Simulation summary

| compound | space group | system | theory | remark | result | measured |
|---|---|---|---|---|---|---|
| rhombohedral Al₃Co₃NbTi | No. 166 | Mn_Co center, sublattice concentration 1/12 | vdW-DF-C09 | - | density of states within about 0.4 eV of the Fermi level 0.756 states/eV per atom; spin polarisation near the Fermi level -4.85 %; largest spin moment on one atom 2.214 μB | - |
| monoclinic InBiSTe₂ | No. 8 | - | optB88-vdW | - | calculated band gap 0.21 eV | - |
| hexagonal ZnTe | No. 186 | (101̄0) facet, 8.7 Å thick | PBE+D4 | - | electron affinity 3.75 eV | ZnTe (F-43m): electron affinity = 3.53 eV |
| cubic TaKO₃ | No. 221 | neutral V_Ta center, 35-atom simulation cell | r²SCAN | - | calculated widest gap near the Fermi level 2.227 eV; calculated gap between filled and empty levels 0.000 eV | undoped TaKO3 (Pm-3m): band gap = 3.4 eV |
| corundum-type Rh₂O₃ | - | (0001) facet, 7.0 Å thick | WC | doubtful: it includes the strain energy of another functional's geometry | surface energy 1.42 J/m² | - |
| monoclinic ZnMgHg₆S₆Se₂ | No. 8 | - | r²SCAN | doubtful | calculated band gap 0.39 eV | - |
| 3R-ZrCl₂ | - | freestanding sheet, layer count 3 | LDA | doubtful | electron affinity 3.33 eV | - |
| orthorhombic SnGe₂N₄ | No. 74 | - | PET-OMat-S (machine-learned potential) | - | formation energy 0.13 eV per atom | - |
| orthorhombic ZrHfC | No. 31 | Na_Hf center, sublattice concentration 1/8 | r²SCAN | - | substitution energy 3.69 eV | - |
| MnFe3Co2Ni10 | Pmm2 | close pair | LDA | doubtful: it includes the strain energy of another functional's geometry | interaction energy of the pair (negative for attraction) -0.057 eV | - |
| hexagonal AuNaSe | No. 194 | (112̄0) facet, 6.6 Å thick | r2SCAN+D3(BJ) | - | electron affinity 3.81 eV | - |
| monoclinic ZnBe₃STeSe₂ | No. 8 | (010) facet, 15.2 Å thick | PBE | - | calculated smallest direct gap 1.701 eV | - |
| orthorhombic AlRbO₂ | No. 33 | (010) facet, 4.0 Å thick | PBEsol | - | calculated smallest direct gap 2.230 eV | - |
| trigonal CuAg | No. 156 | (112̄0) facet, 5.5 Å thick | PBEsol | - | density of states within about 0.2 eV of the Fermi level 0.364 states/eV per atom | - |
| InSb | - | (110) surface slab, t ≈ 14 Å, outermost Sb atoms replaced with As | LDA | - | mean distance to the nearest neighbour 2.710 Å; height between the outermost atoms 11.48 Å; distance from a replaced site to the nearest atom of the rest of the film 2.621 Å | - |
| trigonal ZrHfCN | No. 156 | - | PET-MAD-S 1.6 (machine-learned potential) | - | bulk modulus 222 GPa | - |